Simulation summary

| Crystal | Space group | Case | Method | Result | expt. |
|---|---|---|---|---|---|
| Ge1 Se2 Te1 Th4 | #123 | - | r2SCAN+rVV10 | mean atomic volume 27.9 Å3/atom | - |
| Ag1 Hg1 In1 S4 Zn1 | #82 | - | DFT-r2SCAN | net magnetization 0.00 μB/atom | - |
| melilite-type Na2LiBe2F7 | - | (102) surface | DFT-r2SCAN | specific surface energy 0.44 J m-2 | - |
| B1 F3 | #176 | - | HSE06+D3 | mean atomic volume 14.7 Å3/atom | B1 F3 (P-1): volume = 14.54 Å³/atom (diffraction) |
| In1 O6 Sn1 Ta1 | #150 | - | DFT-r2SCAN | modulus of rigidity 77 GPa; Young's modulus E 203 GPa | - |
| Er5 Hg2 Te2 | #64 | - | DFT-r2SCAN | energy width of the hyperbolic regime 0.00 eV; C* (CIE L*C*h) 9; L* value 70; CIELAB a* -2; CIELAB yellow-blue coordinate b* 9; minimum principal-axis plasma energy ħω_p,min 1.26 eV | - |
| Cd1 S2 | #194 | - | DFT-HSE06 | calculated minimum direct band gap 1.22 eV | - |
| Ba1 Se2 | #20 | - | DFT-HSE06 | calculated energy band gap 1.63 eV | - |
| Cu1 Na1 O2 | #12 | temperature: 300 | r2SCAN+U | r2SCAN+U Boltzmann-transport lattice thermal conductivity κl along the highest-κ direction at 300 K 40.07 W m⁻¹ K⁻¹; r2SCAN+U BTE mean phonon thermal conductivity at 300 K neglecting phonon-isotope scattering 18.74 W m⁻¹ K⁻¹; four-phonon contribution to the total scattering rate of heat-carrying phonons at 300 K (BTE, r2SCAN+U) 13.3 %; phonon mean free path at 50% cumulative lattice thermal conductivity at 300 K (BTE, r2SCAN+U) 24.5 nm; κph,a (300 K, r2SCAN+U BTE) 6.29 W m⁻¹ K⁻¹; lattice thermal conductivity along the b axis at 300 K (BTE, r2SCAN+U) 40.07 W m⁻¹ K⁻¹ | - |
| Nb1 Se3 Tl1 | #14 | (100) surface | r2SCAN+rVV10 | specific surface energy 0.39 J m-2 | - |
| B1 Be1 Pd2 | #38 | - | DFT-PBEsol | mean atomic volume 10.5 Å3/atom | - |
| La1 Mo1 N3 | #33 | temperature: 300 | Boltzmann equation in PET-MAD, on a structure that the potential relaxed and DFT didn't | fractional contribution of the wave-like channel to κph at T = 300 K from the BTE using a machine-learning potential (MLP) 8.63 %; 4ph share of the total scattering rate of heat-carrying phonons at 300 K (phonon BTE with an ML potential) 3.9 %; κ-weighted median phonon MFP (MLIP, BTE, 300 K) 49.5 nm; phonon thermal conductivity along a at 300 K from the BTE with MLIP force constants 3.98 W m⁻¹ K⁻¹; κph,b (300 K, MLIP + BTE) 5.19 W m⁻¹ K⁻¹; lattice contribution to the c-axis thermal conductivity at 300 K from Boltzmann transport theory with a machine learning potential (MLP) 5.28 W m⁻¹ K⁻¹ | - |
| BePO2N | Cc | - | DFT-HSE06 | calculated energy band gap 7.97 eV | - |
| Ag1 Al1 Hg1 Mg1 O4 | #10 | - | r2SCAN+rVV10 | crystal density 7.49 g/cm^3; decomposition energy (negative if stable) 15 meV atom⁻¹; cohesive energy (E_coh) 4.57 eV per atom | - |
| C3 Ga1 In1 Ti5 | #160 | - | DFT-PBEsol | K0 158 GPa | - |
| Al1 S3 Si1 | #36 | - | optB88-vdW | crystal density 2.56 g/cm^3; decomposition energy (negative if stable) 32 meV atom⁻¹ | - |
| Al1 Mg1 Sb1 Te1 | #31 | wavelength: 355, thickness: 2000, diameter: 80, bias: 5, gap: HSE06, bands: semilocal | AMSET (on r2SCAN's bands) | μe in the photodiode 188.9 cm²/Vs; mobility μp of holes in the photodiode material 117.8 cm²/Vs | - |
| C4 Ti2 V1 W1 | #119 | - | DFT-r2SCAN | enthalpy of formation -0.65 eV per atom | - |
| Ag3In2V3O12 | Ia-3d | - | r2SCAN+U | net magnetization 0.00 μB/atom | - |
| SrBi2O4 | C2/m | (100) surface | r2SCAN+rVV10 | IP 4.82 eV | - |
| Br1 Ge1 Si1 | #194 | temperature: 300, bands: hse06, carriers: electrons, doping: 19 | derived from HSE06 and from r2SCAN's bands fitted to HSE06's (with spin-orbit coupling) | calculated E_gap with SO coupling 1.31 eV | - |
| C2 Ti1 V1 | #166 | (10-14) surface | DFT-r2SCAN | specific surface energy 1.52 J m-2 | - |
| Al1 O1 Ti3 | #221 | - | DFT-r2SCAN | crystal density 4.47 g/cm^3; cohesive energy (E_coh) 5.40 eV per atom; total DOS at the Fermi energy 0.985 per eV per atom | - |
| MgTiB4 | P6/mmm | - | DFT-r2SCAN | crystal density 3.53 g/cm^3; decomposition energy (negative if stable) 5 meV atom⁻¹; cohesive energy (E_coh) 5.84 eV per atom; total DOS at the Fermi energy 0.13 per eV per atom | - |